DFT results

Al1 Cu2 Ga5 Ir2 Ni2 [#107], under an applied pressure of 8 GPa / r2SCAN / a 4.180 Å / lattice parameter c 17.11 Å / D_calc 11.16 g/cm³ / average nearest-neighbor distance 2.507 Å / minimum first-shell distance around Ni 2.466 Å / longest Ni–neighbour distance in the first coordination sphere 2.955 Å
TiSn3SSe7 [Pm], -2.4% biaxial strain in the (001) plane / r²SCAN+D3(BJ) / a 6.388 Å / cell length b 3.659 Å / lattice parameter c 12.47 Å / D_calc 5.633 g/cm³ / average nearest-neighbor distance 2.601 Å / minimum first-shell distance around Ti 2.404 Å
Cu2 O5 Sr2 [#55], -3% strain applied along the [001] axis / r2SCAN / a 5.532 Å / cell length b 11.02 Å / lattice parameter c 3.592 Å / D_calc 5.797 g/cm³ / average nearest-neighbor distance 2.015 Å / minimum first-shell distance around O 1.841 Å; vs lab value: Cu2 O5 Sr2 (Pbam): a = 5.424, b = 10.837, c = 3.731 Å (powder X-ray diffraction, on the paper's own axes)
Al1 Co3 Nb2 [#123], (110) in-plane biaxial strain of +4.5% / r2SCAN / a 2.771 Å / lattice parameter c 10.55 Å / D_calc 8.021 g/cm³ / average nearest-neighbor distance 2.526 Å / minimum first-shell distance around Al 2.415 Å / longest Al–neighbour distance in the first coordination sphere 2.563 Å
RhSn2 [Cmce], -1% biaxial strain in the (010) plane / r2SCAN / a 12.18 Å / cell length b 6.380 Å / lattice parameter c 6.254 Å / D_calc 9.300 g/cm³ / average nearest-neighbor distance 2.746 Å / minimum first-shell distance around Rh 2.736 Å; vs lab value: unstrained RhSn2 (CoGe2 type): density = 9.39 g/cm³ (low-temperature form)
Cr3 Sn1 [#223] / PBEsol / a 4.734 Å / D_calc 8.601 g/cm³ / average nearest-neighbor distance 2.437 Å
Ca2Zn7Al [P-4m2] / PBEsol (remark: doubtful: the k-mesh, or the interpolation on it, may be too coarse) / a 4.032 Å / lattice parameter c 11.20 Å
Al4 Mo1 Ni5 [#123], (001) in-plane biaxial strain of +0.5% / r2SCAN / a 2.799 Å / lattice parameter c 15.28 Å / D_calc 6.903 g/cm³ / average nearest-neighbor distance 2.479 Å / minimum first-shell distance around Ni 2.451 Å / longest Ni–neighbour distance in the first coordination sphere 2.955 Å
Al1 Ga1 O2 Sc6 [#69], -0.5% strain applied along the [010] axis / r2SCAN / a 6.576 Å / cell length b 8.427 Å / lattice parameter c 12.22 Å / D_calc 3.909 g/cm³ / average nearest-neighbor distance 2.353 Å / minimum first-shell distance around Ga 3.038 Å
rhombohedral LaCrO₃ / PBEsol / a 5.478 Å / lattice parameter c 13.12 Å / D_calc 6.981 g/cm³ / average nearest-neighbor distance 2.043 Å / minimum first-shell distance around La 2.417 Å / longest La–neighbour distance in the first coordination sphere 2.718 Å; vs lab value: a = 5.53, c = 13.354 Å (diffraction); LaCrO3 (perovskite, Pnma): density = 6.74 g/cm³
Br [#64], under an applied pressure of 4 GPa / HSE06+D3 / a 6.285 Å / cell length b 4.053 Å / lattice parameter c 8.428 Å / D_calc 4.945 g/cm³ / average nearest-neighbor distance 2.309 Å / minimum first-shell distance around Br 2.309 Å; vs lab value: Br (Cmce): a = 6.598, b = 4.493, c = 8.701 Å (80 K, diffraction, on the paper's own axes); Br2 (orthorhombic, Cmce) at ambient pressure: density = 4.05 g/cm³ (123 K)
C7 F5 N1 [#7] / HSE06+D3 / a 3.801 Å / cell length b 6.510 Å / lattice parameter c 13.99 Å / D_calc 1.859 g/cm³ / average nearest-neighbor distance 1.303 Å / angle between the a and c axes of the conventional cell 94.56 °
TiPt2Se3Te3 [P31m], +2.4% biaxial strain in the (0001) plane / r²SCAN+D3(BJ) / a 6.701 Å / lattice parameter c 5.682 Å / D_calc 7.948 g/cm³ / average nearest-neighbor distance 2.580 Å / minimum first-shell distance around Te 2.664 Å / longest Te–neighbour distance in the first coordination sphere 2.838 Å
As3 Cu1 Ge2 [#9], under an applied pressure of 1 GPa / r2SCAN / a 6.815 Å / cell length b 11.84 Å / lattice parameter c 6.832 Å / D_calc 5.534 g/cm³ / average nearest-neighbor distance 2.362 Å / minimum first-shell distance around Cu 2.329 Å
C₂₆H₁₂S₈ [#2] / rVV10 / a 5.999 Å / cell length b 13.44 Å / lattice parameter c 15.22 Å / D_calc 1.669 g/cm³ / average nearest-neighbor distance 1.294 Å / minimum first-shell distance around S 1.721 Å; vs lab value: a = 6.033, b = 13.627, c = 15.26 Å (single crystal, 113 K, single-crystal X-ray diffraction, on the paper's own axes)
As3 Ga1 In5 Sb3 [#25] / r2SCAN / a 4.424 Å / cell length b 4.436 Å / lattice parameter c 18.80 Å / D_calc 5.552 g/cm³ / average nearest-neighbor distance 2.684 Å
Al4 Co1 Ir5 [#123], (001) in-plane biaxial strain of -0.5% / PBEsol / a 2.956 Å / lattice parameter c 15.08 Å / D_calc 14.22 g/cm³ / average nearest-neighbor distance 2.558 Å / minimum first-shell distance around Al 2.537 Å / longest Al–neighbour distance in the first coordination sphere 3.050 Å
Ag1 Au2 Pb1 [#36], (100) in-plane biaxial strain of -0.75% / PBEsol / a 3.373 Å / cell length b 10.82 Å / lattice parameter c 8.785 Å / D_calc 14.69 g/cm³ / average nearest-neighbor distance 2.825 Å / minimum first-shell distance around Ag 2.801 Å
B6 Nb5 [#65] / r2SCAN / a 3.154 Å / cell length b 22.79 Å / lattice parameter c 3.304 Å / D_calc 7.402 g/cm³ / average nearest-neighbor distance 2.098 Å / minimum first-shell distance around B 1.806 Å
Ca1 P2 Pd4 Si2 Y1 [#99], +2% strain applied along the [110] axis / r2SCAN / a 4.133 Å / lattice parameter c 9.905 Å / D_calc 6.605 g/cm³ / average nearest-neighbor distance 2.483 Å / minimum first-shell distance around Ca 3.065 Å / longest Ca–neighbour distance in the first coordination sphere 3.252 Å
Ga3 Nb1 Zr4 [#139] / r2SCAN / a 4.723 Å / lattice parameter c 13.73 Å / D_calc 7.234 g/cm³ / average nearest-neighbor distance 2.872 Å
Ba1 Pd1 Zn3 [#221], under an applied pressure of 2 GPa / r2SCAN / a 4.841 Å / D_calc 6.439 g/cm³ / average nearest-neighbor distance 2.621 Å / minimum first-shell distance around Zn 2.420 Å / longest Zn–neighbour distance in the first coordination sphere 2.420 Å / volume change -3.052 %
C1 Hf1 Mg1 Nb1 [#10] / r2SCAN / a 5.474 Å / cell length b 3.230 Å / lattice parameter c 7.987 Å / D_calc 7.530 g/cm³ / average nearest-neighbor distance 2.434 Å / angle between the a and c axes of the conventional cell 106.1 °
hexagonal WO3 [P6/mmm], +2% biaxial strain in the (11-20) plane / HSE06 / a 7.469 Å / lattice parameter c 3.866 Å / D_calc 6.265 g/cm³ / average nearest-neighbor distance 1.911 Å / minimum first-shell distance around W 1.888 Å / longest W–neighbour distance in the first coordination sphere 1.933 Å; vs lab value: unstrained WO3 (P21/c): density = 7.16 g/cm³; unstrained WO3 (P6/mmm): a = 7.298, c = 3.899 Å (powder, diffraction)